| Compound | Space group | System | Functional | Remark | Result | lab value |
|---|---|---|---|---|---|---|
| cubic BiAuBa2 | #225 | - | r²SCAN | - | lowest Γ-point phonon frequency excluding acoustic modes (imaginary reported as negative) 34.41 cm⁻¹ | - |
| orthorhombic RhMn2B2 | #65 | [010]–[001] shear strain: +1.5% | r²SCAN | - | DOS within ~0.2 eV of EF 0.370 states/eV per atom; electron spin polarization in an energy window around EF 23.70 %; maximum site-projected spin moment 3.094 Bohr magnetons; E(ε) − E(0) 1.123 meV per atom; shear stress 2.394 GPa | - |
| trigonal ordered Zr0.5Ti0.25Hf0.25N | #156 | - | GGA-PBEsol | - | intrinsic resistivity at 300 K 18.1 μΩ cm | - |
| orthorhombic ordered CsFe2Se1.5S0.5 | #38 | - | PBEsol+DMFT | - | max. long-lived d moment (PM state) 0.438 Bohr magnetons; max. instantaneous d moment 1.905 Bohr magnetons; mass enhancement m*/m 1.595 | - |
| trigonal PtKO6I | #149 | +1.5% biaxial (11-20) strain at constant perpendicular cell length | SCAN+rVV10 | - | E(ε) − E(0) 2.214 meV per atom; mean in-plane normal stress in the tension-positive convention 2.054 GPa | - |
| K2LiInCl6 | P-3m1 | - | GGA-PBEsol | - | largest normal-mode wavenumber at the simulation cell's Brillouin-zone center 346.7 cm⁻¹ | - |
| cubic Al2Ni | #225 | - | DFT-LDA | - | mean atomic volume 14.5 A^3/atom | - |
| CdSnZn2Te4 | I-4 | - | PET-OMat-S (machine-learned potential) | doubtful: the cell is unstable against strain in DFT | bulk modulus 34 GPa | - |
| AgHfPd2 | P4/mmm | - | GGA-PBEsol | without LO-TO splitting | top zone-centre optical mode 188 cm⁻¹ | - |
| monoclinic ordered Zn0.5Cd0.5S0.5Se0.5 | #8 | at 1.5 GPa | HSE | - | theoretical minimum direct band gap 2.194 eV | Zn0.5Cd0.5S0.5Se0.5 (wurtzite, P63mc): band gap 2.43 eV (film, 300 K, optical transmission) |
| tetragonal Au4Sc | #87 | - | WC | - | DOS within ~0.4 eV of EF 0.263 states/eV per atom | - |
| cubic ZnLa7 | #225 | - | mBEEF | - | mean atomic volume 32.2 A^3/atom | - |
| RbLi2AsBr6 | R-3 | - | PET-OMat-S (machine-learned potential) | - | Voigt–Reuss–Hill shear modulus 6.06 GPa; Young's modulus (Voigt–Reuss–Hill average) 15.51 GPa; elastic stiffness coefficient c11 27.67 GPa; elastic stiffness coefficient c12 8.82 GPa; elastic stiffness coefficient c13 5.07 GPa; elastic stiffness coefficient c33 16.74 GPa | - |
| orthorhombic AlB2N3 | #36 | (001)-plane biaxial strain: +1% | r²SCAN | without LO-TO splitting | top zone-centre optical mode 1107 cm⁻¹ | - |
| cubic RuMn4Ta | #216 | - | HISS | - | DOS within ~0.2 eV of EF 0.450 states/eV per atom; elastic stiffness coefficient c11 152.7 GPa; elastic stiffness coefficient c12 321.2 GPa; elastic stiffness coefficient c44 145.0 GPa | - |
| monoclinic Pb6Se5 | #12 | - | DFT-LDA | - | DOS within ~0.4 eV of EF 0.239 states/eV per atom | - |